Simulation summary

When C4H6O2 (Fdd2) (under 2 GPa pressure) is calculated with r2SCAN+D3(BJ), the volume is 8.1 Å³ per atom.

When ZrMn2Zn3 (P4/mmm) is calculated with DFT-PBEsol, the volume is 14.7 Å³ per atom.

We ran DFT-PBEsol on RuAg2Cu3 (P3m1) (+2.4% isotropic strain within the (0001) plane) and found that its volume is 14.0 Å³ per atom.

We ran DFT-r2SCAN on Al4N3As (Cm) and found that its volume is 13.0 Å³ per atom.

We ran DFT-r2SCAN on V8Ta (I4/mmm) (+0.75% biaxial strain in the (001) plane) and found that its volume is 14.0 Å³ per atom.

We ran DFT-HSE06 on Pd2Sn (Cmc2_1) and found that its volume is 17.1 Å³ per atom.

We ran rev-vdW-DF2 on ordered ZrI2Br0.5Cl0.5 (Pm) (under 3 GPa pressure) and found that its volume is 30.6 Å³ per atom.

When unstrained CuO (C2/c) is measured, the volume is 10.13 Å³/atom (diffraction). When cupric oxide (P4_2/mmc) (+2.25% isotropic strain within the (110) plane) is calculated with DFT-r2SCAN, the volume is 10.8 Å³ per atom.

Experiment gives C8H8Br4 (P21/c) at ambient pressure a volume of 13.40 Å³/atom (173 K, diffraction). We ran PET-OMat-S+D3(BJ) (machine-learned potential) on C8H8Br4 (P2_1/c) (under 1.5 GPa pressure) and found that its volume is 11.9 Å³ per atom.

When Ti4N5 (I4/m) is calculated with DFT-PBEsol, the volume is 10.0 Å³ per atom.

We ran DFT-r2SCAN on Y4ScP5 (I4/m) and found that its volume is 22.1 Å³ per atom.

We ran DFT-HSE06 on LaVS4 (I41/a) and found that its volume is 23.5 Å³ per atom.

In experiments on YCo3 (R-3m), the volume is 14.77 Å³/atom (diffraction). We ran SevenNet-l3i5 (machine-learned potential) on YCo3 (R-3m) and found that its volume is 14.5 Å³ per atom.

When PbSi5Ge6 (P3m1) (under 1.5 GPa pressure) is calculated with BEEF-vdW, the volume is 23.2 Å³ per atom.

We ran SevenNet-0 (machine-learned potential) on Yb2CN2O2 (P-3m1) and found that its volume is 14.5 Å³ per atom.

When Pb3HgTe4 (P4/mmm) (under 4 GPa pressure) is calculated with DFT-PBEsol, the volume is 29.6 Å³ per atom.

When Ba3ZrTi2O9 (Pmm2) (+1% biaxial strain in the (010) plane) is calculated with rigid-ion Morse (force field) (remark: doubtful), the volume is 13.7 Å³ per atom.

When Tl2Cu2HfSe4 (C2/m) is calculated with DFT-PBEsol, the volume is 22.4 Å³ per atom.

When Ni3Co (P6_3/mmc) (+1.2% isotropic strain within the (0001) plane) is calculated with PET-OMat-S (machine-learned potential), the volume is 11.0 Å³ per atom.

We ran DFT-r2SCAN on Zr3SiO (Cmcm) and found that its volume is 16.5 Å³ per atom.

We ran DFT-HSE06 on Cd2Ge3 (C2/m) and found that its volume is 21.0 Å³ per atom.

We ran rev-vdW-DF2 on nitrogen (C2/c) and found that its volume is 20.5 Å³ per atom.

We ran DFT-HSE06 on Pt2NiSn (P4/mmm) and found that its volume is 15.0 Å³ per atom.

When Sc4AgZn2Al (C2/m) (R-3m-ordered) is calculated with DFT-r2SCAN, the volume is 19.2 Å³ per atom.